Calculated properties

Hg3Zn3S4Se2 (P3m1); PET-MAD-S 1.6 (machine-learned potential); softest optical mode frequency at q = 0 (negative if unstable): 20.56 1/cm; average κL at 300 K: 1.271 W/m-K; in-plane (⊥ c) lattice thermal conductivity at 300 K: 1.596 W/m-K; phonon thermal conductivity along the c-axis at 300 K: 0.623 W/m-K; mean phonon thermal conductivity κph at 300 K, excluding phonon-isotope scattering: 1.294 W/m-K
tetragonal WPtAl2 (P4/mmm, no. 123); GGA-PBEsol; bulk modulus K: 204 GPa
rhombohedral LiBiTe2 (R-3m, no. 166); GGA-PBEsol (remark: without LO-TO splitting); ω_max(Γ): 200 1/cm
hexagonal SrMg5 (P6/mmm, no. 191); DFT-LDA; theoretical bandgap: 0.00 eV
orthorhombic TaRuNiCu (Pmmm, no. 47); HISS; volume: 13.0 A^3/atom
rhombohedral InSbGeS4 (R3m, no. 160); HSE; theoretical lowest direct bandgap: 1.227 eV
orthorhombic InAl4N5 (Imm2, no. 44); BLYP+D3; me*: 0.32 m_0
hexagonal MoNiAs (P-62m, no. 189); r²SCAN; theoretical bandgap: 0.00 eV
hexagonal W2GaC (P63/mmc, no. 194), at 1.5 GPa; AM05; theoretical bandgap: 0.00 eV
TaW3Mo4 (Pmmm); r²SCAN (remark: doubtful); average DOS within approximately ±0.2 eV of the Fermi level: 0.476 states/eV per atom
TiP-type ZrAs (P63/mmc), at 5 GPa; GGA-PBEsol; average DOS within approximately ±0.2 eV of the Fermi level: 0.282 states/eV per atom
AlGa3O4F4 (P3m1); r2SCAN+D3(BJ); theoretical lowest direct bandgap: 3.741 eV
cubic Mn2FeSn (F-43m, no. 216); r²SCAN; volume: 14.9 A^3/atom
Zr7TiC2N2 (Imm2); DFT-LDA (remark: doubtful: it includes the strain energy of another functional's geometry); formation energy per atom: -1.06 eV/atom
tetragonal MgFeGa (I4mm, no. 107); GGA-PBEsol (remark: not the ground state); average DOS within approximately ±0.2 eV of the Fermi level: 0.817 states/eV per atom; mean Fermi speed: 1.594 10⁵ m/s; spin polarisation near the Fermi level: -49.94 %; highest spin magnetic moment among all atomic sites: 0.664 μ_B
tetragonal AlSb2O4Br (P4/mmm, no. 123); r2SCAN+D4; median photon energy hν for optical transitions: 6.150 eV
orthorhombic Cd2Zn2SSe3 (Amm2, no. 38); CAM-B3LYP; softest optical mode frequency at q = 0 (negative if unstable): 45.27 1/cm
triclinic GaPSSe3 (P1, no. 1), +1% equibiaxial strain in (001); HSE; theoretical bandgap: 2.61 eV
monoclinic Bi4Te4I3Cl (Cm, no. 8); rVV10; volume: 38.1 A^3/atom
CsCl-type PdCu; optB88-vdW; volume: 13.7 A^3/atom; vs measured: volume 13.34 Å³/atom (diffraction)
cubic TaPtAl (F-43m, no. 216); r²SCAN; softest optical mode frequency at q = 0 (negative if unstable): 181.9 1/cm; average κL at 300 K: 56.94 W/m-K; mean phonon thermal conductivity κph at 300 K, excluding phonon-isotope scattering: 57.71 W/m-K
orthorhombic Mg2CdZnTe3Se (Pmm2, no. 25); GGA-PBEsol; theoretical bandgap: 1.08 eV
L12 TaRh3; BLYP; formation energy per atom: -0.59 eV/atom
rhombohedral SrGe2 (R-3m, no. 166); r²SCAN; formation energy per atom: -0.54 eV/atom